| compound | symmetry | system | theory | remark | result | lab value |
|---|---|---|---|---|---|---|
| Al3As2Sb | Imm2 | (100)-oriented surface, thickness t = 8.3 Å | HSE06 hybrid DFT | doubtful: the k-points may have missed a band edge, or a crossing of bands | CBM depth below vacuum 3.96 eV | - |
| titanium arsenide (TiAs) | P63/mmc | neutral As vacancy (V_As) (site 2 of 2), 32-atom supercell, As-rich conditions | DFT (PBEsol) | - | formation enthalpy 3.64 eV | - |
| zinc-blende cadmium selenide | F-43m | (110)-oriented surface, thickness t = 11.0 Å | HSEsol | - | ionization potential 6.33 eV | CdSe (wurtzite, P63mc): ionisation energy = 6.62 eV ((110) face, photothreshold) |
| In3Al2P2As3 | Cm | neutral Al vacancy (V_Al) (site 2 of 2), 30-atom supercell, elemental reference states | PET-OMat-S (machine-learned potential) | - | formation enthalpy 3.92 eV | - |
| fcc cobalt | - | (001)-oriented surface, thickness t = 10.4 Å | WC | doubtful: it includes the strain energy of another functional's geometry | surface energy per unit area 2.92 J/m² | Co (Fm-3m): mean surface energy = 2.282 J/m² (high temperature, near melting point) |
| cadmium chloride (CdCl2) | R-3m | atomically thin sheet, 3 ML | DFT-LDA | - | theoretical band gap Eg 3.59 eV | bulk CdCl2 (R-3m): band gap = 6.4 eV (single crystal, near-normal-incidence reflectance) |
| CSi3 | R3m | (11-20) surface, 8.2 Å film | DFT (PBEsol) | - | vacuum work function 4.69 eV | - |
| zirconium titanium nitride ZrTi2N3 | P-3m1 | - | r2SCAN+rVV10 | - | near-Fermi-level density of states (DOS, window half-width ≈ 0.4 eV) 0.373 states/eV per atom | - |
| Ba-Pb compound BaPb3 | Pm-3m | - | PBE+D3(BJ) | - | near-Fermi-level density of states (DOS, window half-width ≈ 0.4 eV) 0.430 states/eV per atom | - |
| GeSiO4 | Cmmm | neutral Si vacancy (V_Si), 24-atom supercell, elemental reference states | PBE+D3(BJ) | doubtful: it includes the strain energy of another functional's geometry | formation enthalpy 14.22 eV | - |
| InGaTe2 | - | Ge substituting for Ga in a sheet, 25% Ge | DFT (PBEsol) | doubtful | vacuum work function 4.23 eV | - |
| gallium indium antimonide Ga3In2Sb5 | R3m | neutral Ga on the Sb site (Ga_Sb) (site 1 of 5), 30-atom supercell, elemental reference states | DFT (PBEsol) | - | formation enthalpy 1.02 eV | - |
| SnSSe | C2/m | sheet, 1 layer | PBEsol+D3 | - | CBM depth below vacuum 5.29 eV | - |
| tin silicide SnSi | R3m | - | DFT (PBEsol) | - | E_f 0.19 eV atom⁻¹ | - |
| SnGeSb4Te8 | P-1 | neutral Sb vacancy (V_Sb) (site 1 of 2), periodic cell with 28 atoms | DFT (PBEsol) | - | average outward displacement of the defect's nearest neighbors -0.143 angstrom; largest atomic shift in the host crystal 0.280 angstrom | - |
| barium silver arsenide BaAg2As2 | I4/mmm | - | DFT (PBE) | - | lattice constant a 4.582 angstrom; lattice parameter c 11.42 angstrom | a = 4.603, c = 10.867 Å (295 K, diffraction) |
| TeSe2 | C2 | - | r2SCAN+D3(BJ) | - | cell volume per atom 28.9 A^3/atom | - |
| HfGe2SiO8 | P2 | neutral Ge vacancy (site 1 of 2), 24-atom cell, from the pure elements | RPBE | doubtful: it includes the strain energy of another functional's geometry | formation enthalpy 9.20 eV | - |
| Ba2SeS3 | P1 | - | DFT (PBE) | - | bulk modulus K 34 GPa | - |
| Fe-Ni-Al compound Fe2Ni3Al5 | C2/m | - | PET-OMat-S (machine-learned potential) | - | Voigt–Reuss–Hill shear modulus 82.39 GPa; aggregate Young's modulus Y (VRH) 211.9 GPa; Hill-averaged Poisson ratio 0.286; polycrystalline longitudinal sound velocity 6.822 km/s; transverse wave speed cT in a polycrystalline solid 3.734 km/s; Debye temperature from elastic wave velocities 543.3 K | - |
| hafnium tin oxide HfSnO4 | Cmmm | neutral O vacancy (V_O) (next to 1 Hf and 2 Sn), periodic cell with 24 atoms | HSE06@PBE | - | theoretical largest eigenvalue gap in the neighborhood of the Fermi level 1.674 eV; theoretical energy gap between occupied and unoccupied states 1.674 eV | - |
| NaCu4S3O | P3m1 | - | WC | doubtful: it includes the strain energy of another functional's geometry | energy of mixing ΔE_mix (reference states: NaCu4S4 and NaCu4O4, both in space group P-3m1) 36.86 meV/atom | - |
| Hf-Zr compound HfZr | P-6m2 | (11-20)-oriented surface, thickness t = 4.8 Å | MACE-MPA-0 (machine-learned potential) | - | surface energy per unit area 1.73 J/m² | - |
| Mg4Si3GeN8 | P1 | - | HSE06 hybrid DFT | doubtful: it includes the strain energy of another functional's geometry | energy of mixing ΔE_mix (reference states: MgGeN2 and MgSiN2, both in space group Pna21) 3.722 meV/atom | - |
| Mg2PCl | P-6m2 | (11-20)-oriented surface, thickness t = 6.7 Å | DFT (PBE) | - | CBM depth below vacuum 3.25 eV | - |
| titanium molybdenum carbide TiMoC | P3m1 | - | WC | - | near-Fermi-level density of states (DOS, window half-width ≈ 0.4 eV) 0.606 states/eV per atom | - |
| TaNbW2S8 | Pmm2 | Mo substituting for W (site 2 of 2), 1 in 4 | rev-vdW-DF2 | doubtful: it includes the strain energy of another functional's geometry | substitutional energy -0.09 eV | - |
| tantalum manganese antimonide Ta3Mn3Sb2 | Pmm2 | - | DFT (PBEsol) | - | theoretical band gap Eg 0.00 eV | - |
| Al5P4As | R3m | P-site S (S_P) (site 1 of 4), sublattice concentration 1/12 | DFT-LDA | - | theoretical largest eigenvalue gap in the neighborhood of the Fermi level 1.200 eV; theoretical energy gap between occupied and unoccupied states 0.000 eV | - |
| MgTaNbO6 | P-421m | (100) surface, 7.1 Å film | PET-OMAD-S (machine-learned potential) | - | surface energy per unit area 1.12 J/m² | - |
| Ba2SrPbF4Cl2I2 | Pm | - | PBE+D3(BJ) | - | cell volume per atom 25.3 A^3/atom | - |
| MoPO5 | P4/n | - | PET-OMat-S (machine-learned potential) | - | cell volume per atom 12.9 A^3/atom | MoPO5 (Cc): volume = 12.23 Å³/atom (300 K, diffraction) |